Q: What does r²SCAN give for TlUVO6 in P21/c?
A: The G is 18 GPa and the Young's modulus is 48 GPa.

Task: estimate the the study of a defect (r2SCAN, against HSE06's band edges) result for P on S's site in LiAgSiS3 in Cc.
Answer: ΔEf of the defect at midgap under optimal growth conditions for its formation 0.68 eV

Task: estimate the r2SCAN+rVV10 result for rhombohedral MgGe4Te2 in R-3m, no. 166.
Answer: ρ_calc 5.17 g/cm3, energy relative to competing phases 71 meV/atom, cohesive energy 3.54 eV/atom and total density of states (TDOS) at EF 0.08 per eV per atom

Q: What does r2SCANh give for triclinic LiPbCu15Zn7Sn8S32 in P1, no. 1?
A: The volume is 20.3 Å³/atom.

Q: What does r2SCAN+D4 give for the (10-1) facet of triclinic (C16H17ONSe)(C16H17O2N) in P1, no. 1?
A: The surface formation energy is 0.12 J/m².

Task: estimate the GGA-PBEsol result for the (111) facet of orthorhombic Os2GeSi2 in Pbcn, no. 60.
Answer: surface formation energy 2.27 J/m²

Q: What does r2SCAN+rVV10 give for the (22-1) facet of monoclinic Hg3SeS2 in Cc, no. 9?
A: The surface formation energy is 0.37 J/m².

Task: estimate the r²SCAN result for the (112) surface of LaNiZn in Pnma (no spin).
Answer: surface formation energy 1.06 J/m²

Q: What does r²SCAN give for the (100) surface of Zr2Ru3OsSi2 in Pn-3m?
A: The work function Φ is 3.71 eV.

Task: estimate the r²SCAN result for monoclinic La2InAlTa2O10 in C2/c, no. 15.
Answer: G 45 GPa and Young's modulus 116 GPa

Task: estimate the r²SCAN result for the (100) facet of cubic InTaO3 in Fd-3m, no. 227.
Answer: surface formation energy 1.09 J/m²

Task: estimate the r²SCAN result for the (010) surface of InGa2N3 in Cmc21.
Answer: VBM depth below vacuum 5.61 eV

When MgSiO3 (Pbca) is measured, the formation enthalpy is -1546 kJ/mol (298.15 K, critical evaluation of calorimetric and phase-equilibrium data).
Task: estimate the r²SCAN result for high-temperature clinoenstatite (MgSiO3).
Answer: formation energy -3.06 eV/atom

Q: What does r²SCAN give for rhombohedral Ca6Mg20In3 in R-3m, no. 166?
A: The ρ_calc is 2.36 g/cm3, the energy relative to competing phases is 22 meV/atom, the cohesive energy is 2.02 eV/atom and the total density of states (TDOS) at EF is 0.52 per eV per atom.

Q: What does the study of adsorption in HSE06 (starting from r2SCAN's structures) give for the (001) facet of tetragonal ordered Zr0.75Ti0.25O2 in I-42m, no. 121 (remark: on one of two sides that nearly tie)?
A: The Ead of F using HSE06 is 1.49 eV.

Q: What does r²SCAN give for the (010) facet of orthorhombic La2NiN in Cmcm, no. 63 (remark: on the LaN side of (010), nearest to La and N)?
A: The r2SCAN dissociative adsorption energy of CH4 (adjacent fragments) is 0.28 eV.